Within the study of doping limits (r2SCAN, against HSE06's band edges), Ca2Ag3TaO6 (No. 12) is found to have a p-type pinning energy relative to the VBM of 0.01 eV and an E_C − E_F at the n-type doping limit of 1.00 eV.

Within r2SCAN+rVV10, Cu3PS4 (copper thiophosphate) (No. 186) is found to have a density of 4.29 g/cm^3, an E_hull (compound itself excluded from the hull) of 17 meV atom⁻¹ and a cohesive energy of 3.89 eV/atom.

Within r2SCAN+rVV10, TlBi (No. 221) is found to have a calculated electronic band gap of 0.00 eV.

Within PBEsol, 6 µm of 3C-C, doped to 5e16 cm⁻³ is found to have an energy relative to the constituent binaries of 0.0 meV atom⁻¹.

Cs2PdCl4 (P4/mmm) was studied in r2SCAN+rVV10, where its magnetization M equals 0.00 μ_B/atom.

Within a learned potential (on structures that it relaxed and DFT didn't), Sr3MgNb2O9 (P-3c1) (ion: O, by: vacancy, directions: 1) is found to have an O vacancy migration barrier from a machine-learned potential of 0.48 eV.

Sr2CoMnO6 (No. 225) was studied in r2SCAN+U, where its magnetization M equals 0.71 μ_B/atom.

Within r2SCAN, BaOsF6 (No. 148) is found to have a density of 6.39 g/cm^3, an E_hull (compound itself excluded from the hull) of -23 meV atom⁻¹ and a cohesive energy of 4.76 eV/atom.

Within r2SCAN+rVV10, BaSrAlGe (No. 156) is found to have a density of 3.67 g/cm^3, an E_hull (compound itself excluded from the hull) of 164 meV atom⁻¹, a cohesive energy of 3.41 eV/atom and a DOS at E_F of 0.72 per eV per atom.

In the lab, Cs2HfCl6 (Fm-3m) shows a density of 3.9 g/cm³ (single crystal). Cs2HfCl6 (cesium hafnium chloride) (No. 225) was studied in r2SCAN+rVV10, where its density equals 4.00 g/cm^3, its E_hull (compound itself excluded from the hull) equals -76 meV atom⁻¹ and its cohesive energy equals 4.20 eV/atom.

NaLaTi2O6 (sodium lanthanum titanate) (No. 31) was studied in r2SCAN, where its calculated electronic band gap equals 2.58 eV.

Within r2SCAN+rVV10, ThO (thorium monoxide) (No. 129) is found to have a formation energy of -2.83 eV/atom.

Within r2SCAN, the (001) surface of BaIr3Al3 (P4/nmm) is found to have a specific surface energy of 0.18 J/m2.

Within r2SCAN, SmIrSi (No. 62) is found to have an average volume per atom of 18.4 A^3/atom.

Ti3Cd2 (No. 164) was studied in r2SCAN (remark: the magnetic order is undecided), where its magnetization M equals 0.00 μ_B/atom.

Measurements on CuAlTe2 (I-42d) find a band gap of 2.06 eV. Within HSE06, CuAlTe2 (I-42d) is found to have a calculated direct gap E_g^dir of 2.27 eV.